Calculated properties

Ni10Ge2AsO16 [R-3m]; r²SCAN; ΔHf -1.31 eV per atom
hexagonal Ti2GeN [P6_3/mmc], spin-orbit: if heavy; r²SCAN; r2SCAN resistivity of a square wire of width 8 nm at 300 K, including any spin-orbit correction 22.9 μΩ-cm
monoclinic Nb3TeIBr3Cl3 [Cm]; r²SCAN, static, by perturbation theory; largest zero-frequency second-harmonic coefficient d for co-polarized fields 281.73 pm/V; powder-averaged static SHG coefficient 118.03 pm/V
cubic Sr2GaNbO6(311) surface [Fm-3m]; r²SCAN; surface formation energy 1.31 J/m^2
chalcopyrite-type ZnGeP2; r²SCAN; ρ_calc 4.17 g/cm3; energy above the lowest-energy combination of other phases -40 meV/atom; cohesive energy Ec 3.32 eV per atom; vs experiment: density 4.12 g/cm³ (single crystal)
rhombohedral MgGe3Te4 [R3m], temperature: 600, bands: hse06, carriers: holes, doping: 19; AMSET without the carriers' screening of phonons (r²SCAN's bands fitted to HSE06's, with spin-orbit coupling); p-type carrier mobility at 600 K computed with AMSET 142 cm²/(V s); AMSET hole mobility along the second-best axis at 600 K 139 cm²/(V s); fraction of hole scattering due to polar phonons in the pure crystal at 600 K 88 %; intrinsic hole–polar-phonon scattering rate at 600 K 45.8 per ps; μp from AMSET at 600 K and 10¹⁹ holes/cm³ 135 cm²/(V s); p-type conductivity at p = 10¹⁹ cm⁻³ and 600 K (AMSET) 216 S/cm
rhombohedral LiTi6C5O2 [R-3m]; r²SCAN; net spin moment 0.00 Bohr magnetons per atom
tetragonal Ba2MgH2O2 [I4/mmm]; HSE06; computed band gap 4.32 eV
NbSi2P4 [R3m], spin-orbit: if heavy; r²SCAN; logarithmic average phonon frequency ω_log in r2SCAN, including any spin-orbit correction 11.4 meV; London magnetic penetration depth of the defect-free crystal (r2SCAN plus any SOC correction) 154 nm; ξ0 (clean limit, r2SCAN + any SOC correction) 13 nm; r2SCAN pairing gap variation over the Fermi surface, with spin-orbit correction if any 83 %; λ × mean-squared phonon energy from r2SCAN (SOC correction included, if any) 433 meV²
rhombohedral CoAlSi6(12-32) surface [R-3], spin polarisation off; r²SCAN; surface formation energy 1.22 J/m^2
orthorhombic Li3NbO4 [Pmn2_1]; HSE06; computed smallest direct gap 7.12 eV
ε-Cu3Sn [Pmmn]; r²SCAN; cell volume per atom 14.0 Å³/atom; vs experiment: volume 14.05 Å³/atom (diffraction)
Pb7Mn2Si6O21 [R-3]; r²SCAN; shear modulus μ 33 GPa; E-modulus 82 GPa
monoclinic BiTaO4 [C2/c]; r²SCAN+rVV10; ΔHf -2.47 eV per atom
monoclinic Tl2SrSb4Si4O20 [Pc]; HSE06; computed band gap 4.52 eV
orthorhombic CaB2C14(010) surface [Cmm2]; r²SCAN; E_vac − E_VBM 1.89 eV